formula & symmetry & system & functional & remark & result & experimental value \\
\hline
Ca$_{2}$TeBr$_{2}$ & #12 & - & optB88-vdW & - & volume per atom 32.3 A^3/atom & - \\
SbSeCl & #11 & on the lattice of AsSeCl & HSE06+D3(BJ) & without LO-TO splitting & highest-frequency Γ mode without LO–TO splitting 259 cm⁻¹ & - \\
YNiGa & #187 & - & MACE-MPA-0 (machine-learned potential) & - & bulk modulus B$_{0}$ 90 GPa & - \\
K2CaCd2Te4 & C2/m & - & r²SCAN & - & static dielectric constant ε$_{0}$ 11.7 & - \\
dimanganese phosphide & #140 & +1.2% shear strain between [001] and [110] & r²SCAN & - & frequency of the lowest Γ-point optical mode (negative values denote imaginary frequencies) 172.4 cm⁻¹ & - \\
MgRhPdZn & #216 & - & PBEsol & - & heat of formation -0.55 eV/atom & - \\
ordered In$_{0.25}$Ga$_{0.25}$Al$_{0.5}$P & #8 & -4.5% biaxial strain in the (001) plane, other dimensions held & PBEsol & - & frequency of the lowest Γ-point optical mode (negative values denote imaginary frequencies) 46.52 cm⁻¹; orientationally averaged electronic relative permittivity ε$_{r}$,∞ 9.285; zero-frequency electronic refractive index (directional average) 3.047 & - \\
HfTaB$_{4}$ & #191 & - & PET-OMAD-S (machine-learned potential) & - & C44 233.8 GPa; Poisson's ratio (Voigt–Reuss–Hill average) 0.181; longitudinal sound velocity v$_{l}$ (polycrystalline) 6.523 km s⁻¹; S-wave velocity of the polycrystalline material 4.069 km s⁻¹; Θ$_{D}$ (elastic) 634.1 K & - \\
Ni$_{4}$Zn$_{3}$Al & #139 & at 5 GPa & HSE06 & - & volume per atom 11.5 A^3/atom & - \\
CdMg3S2Te2 & Pm & - & HSE06 & - & volume per atom 28.4 A^3/atom & - \\
YIn$_{2}$Al & #123 & - & PET-OMAD-S (machine-learned potential) & without LO-TO splitting & highest-frequency Γ mode without LO–TO splitting 223 cm⁻¹ & - \\
ordered Cd$_{0.75}$Hg$_{0.25}$S$_{0.25}$Te$_{0.75}$ & #156 & -1% uniaxial strain along [11-20] & r²SCAN & - & frequency of the lowest Γ-point optical mode (negative values denote imaginary frequencies) 18.70 cm⁻¹ & - \\
CaNiF6 & R-3 & +1.5% uniaxial strain along [1-100] & DD-r2SCANH & - & calculated smallest direct gap 6.774 eV & - \\
TiMoS3Se & P3m1 & - & optB88-vdW & - & volume per atom 19.5 A^3/atom & - \\
HfSc$_{3}$Ir$_{2}$ & #42 & on the lattice of HfSc3Co2 & PBEsol & - & density of states within about 0.2 eV of the Fermi energy 1.130 states/eV per atom & - \\
HfTiNiSi3 & Amm2 & - & HSE06 & - & heat of formation -0.50 eV/atom & - \\
Co$_{3}$Al & #221 & - & r²SCAN & - & net spin moment 1.15 μB per atom & - \\
Ba$_{2}$La$_{2}$O$_{5}$ & #12 & on the lattice of Ba2Y2O5 & PBEsol & without LO-TO splitting & highest-frequency Γ mode without LO–TO splitting 550 cm⁻¹ & - \\
BaSi2 & P4332 & +1.5% uniaxial strain along [001] & evGW0@r2SCAN & doubtful & calculated smallest direct gap 0.313 eV & BaSi2 (Pnma): smallest direct gap = 1.39 eV (film, 500 nm, 295 K, direct absorption edge from photocurrent spectrum) \\
Gd$_{3}$ScO & #221 & - & HSE06 & not the ground state & density of states within about 0.2 eV of the Fermi energy 0.472 states/eV per atom; spin polarization near E$_{F}$ 17.37 %; G$_{Hill}$ 41.54 GPa; Young's modulus (Voigt–Reuss–Hill average) 103.5 GPa; C11 102.6 GPa; C12 50.51 GPa & - \\
carborundum & #44 & at 4 GPa & HSE06 & - & calculated bandgap 1.01 eV & SiC (6H) at ambient pressure: band gap = 3.0 eV (approximate value) \\
Au6LiAg & Cmmm & +1.5% uniaxial strain along [010] & r2SCAN+SOC & - & calculated bandgap 0.00 eV & - \\
ordered Sr$_{2}$Zn$_{0.5}$Cd$_{0.5}$As$_{2}$ & #8 & - & vdW-DF2 & doubtful: the gap is so narrow that the bands may be inverted & m$_{e}$* 0.06 m₀ & - \\
Ba2TaNO3 & Cmcm & - & WC & doubtful & m$_{e}$* 0.27 m₀ & - \\
InAl3N3As & Pm & at 16 GPa & r²SCAN & - & length of lattice vector a 5.224 angstrom; b-axis length 3.275 angstrom; c-axis lattice parameter 5.981 angstrom; ρ 5.075 g/cm³; mean distance to the closest neighbouring atom 1.936 angstrom; minimum distance from In to its nearest neighbors 2.133 angstrom & - \\
NbVB$_{8}$ & #12 & - & PBEsol & without LO-TO splitting & highest-frequency Γ mode without LO–TO splitting 890 cm⁻¹ & - \\
Sr$_{4}$PtAu & #123 & - & r²SCAN & - & density of states within about 0.2 eV of the Fermi energy 0.616 states/eV per atom & - \\
LuH2Cl & R-3m & - & optPBE-vdW & - & m$_{h}$* (harmonic average over directions) 0.239 m₀; G$_{Hill}$ 24.13 GPa; Young's modulus (Voigt–Reuss–Hill average) 60.51 GPa; C11 139.5 GPa; C12 37.96 GPa & - \\
Li2ClBr & P-4m2 & - & HSE06+BSE & - & binding energy E$_{b}$ of the lowest-energy direct exciton 0.841 eV; lowest optically allowed excitonic transition energy 5.475 eV; refractive index at 589 nm including excitonic effects 1.819 & - \\
Ag$_{2}$ZnGeTe$_{4}$ & #82 & +1.2% shear strain between [100] and [001] & PBEsol & - & frequency of the lowest Γ-point optical mode (negative values denote imaginary frequencies) 28.52 cm⁻¹ & - \\
K$_{2}$PoI$_{6}$ & #87 & - & PBEsol & - & heat of formation -1.00 eV/atom & - \\
AuAlSe2 & C2/m & - & rMS-RPBEl & - & volume per atom 23.4 A^3/atom & - \\